Calculated properties

Task: estimate the PBE result for PdNiGe2 (P21/m).
Answer: volume 15 Å³ per atom

Task: estimate the PET-OMAD-S (machine-learned potential) result for PtPdSi2 (Pmn21).
Answer: volume 15 Å³ per atom

In experiments on Fe2B (I4/mcm), the volume is 9.24 Å³/atom (diffraction).
Task: estimate the PBEsol result for tetragonal diiron boride.
Answer: volume 9 Å³ per atom

Q: What does PBE give for Cu2CdSn (P-6m2)?
A: The volume is 19 Å³ per atom.

Experiment gives SrTiO3 (I4/mcm) a volume of 11.84 Å³/atom (diffraction).
Task: estimate the r2SCAN result for antiferrodistortive strontium titanate.
Answer: volume 12 Å³ per atom

Q: What does PBE give for ZnMn2S4 (Fd-3m)?
A: The volume is 17 Å³ per atom.

Experiment gives Al (Fm-3m) a volume of 16.41 Å³/atom (diffraction).
Q: What does PBEsol give for dhcp aluminum (P63/mmc)?
A: The volume is 16 Å³ per atom.

Q: What does LDA give for CaBe2As2 (P-3m1)?
A: The volume is 17 Å³ per atom.

Q: What does PET-OMat-S (machine-learned potential) give for NaLiTiCoO4 (Cm)?
A: The volume is 10 Å³ per atom.

Task: estimate the PBEsol result for ZnAsS (Pnma).
Answer: volume 22 Å³ per atom

Task: estimate the AM05 result for RbLi4La (P6/mmm).
Answer: volume 35 Å³ per atom

Measurements on Pd (Fm-3m) find a volume of 14.75 Å³/atom (diffraction).
Q: What does r2SCAN give for palladium?
A: The volume is 15 Å³ per atom.